DFT results

BiAgCd (P6₃mc); r2SCAN; lowest optical phonon at the zone centre (negative if imaginary) 35.17 cm⁻¹
IrTi₃Ta₂ (R3̄m); HISS; theoretical band gap 0.00 eV
anti-CdI2-type W₂C; HSE06; density of states within about 0.2 eV of the Fermi level 0.377 states/eV per atom; mean Fermi velocity 8.219 10⁵ m/s
Co₃Ni (Pmmm); EAM (force field) (remark: without LO-TO splitting); highest zone-center phonon 317 cm-1
SnO (Pmn2₁); LDA (remark: doubtful: it relaxed to a cell whose proportions differ from the given one's by over 8%); volume 17.0 Å³/atom [observed: SnO (P4/nmm): volume 17.46 Å³/atom (diffraction)]
RhLaGe (P6̄m2); HSE06 (remark: without LO-TO splitting); highest zone-center phonon 217 cm-1
Sn₂Ni₃Au₂ (R3̄m); PBEsol; bulk modulus 150 GPa
rhombohedral FeF₃ (R3̄c); HISS (remark: not the ground state); highest zone-centre vibration of the computed cell 676.6 cm⁻¹; largest spin moment on one atom 4.366 μB [observed: ordered moment 4.45 μB (rhombohedral, for Fe, neutron diffraction)]
SnO₂ (Ama2); r2SCAN; volume 22.7 Å³/atom [observed: SnO2 (P42/mnm): volume 11.92 Å³/atom (diffraction)]
Nb3Mo3CuAl (R3); LDA; volume 15.4 Å³/atom
Cs2CaZn2Se3S (Cm), on the lattice of Cs2SrZn2Se3S; PET-OMat-S (machine-learned potential); lowest optical phonon at the zone centre (negative if imaginary) 36.34 cm⁻¹
PbMnTi (P6₃/mmc); PBEsol (remark: doubtful); lowest optical phonon at the zone centre (negative if imaginary) 43.67 cm⁻¹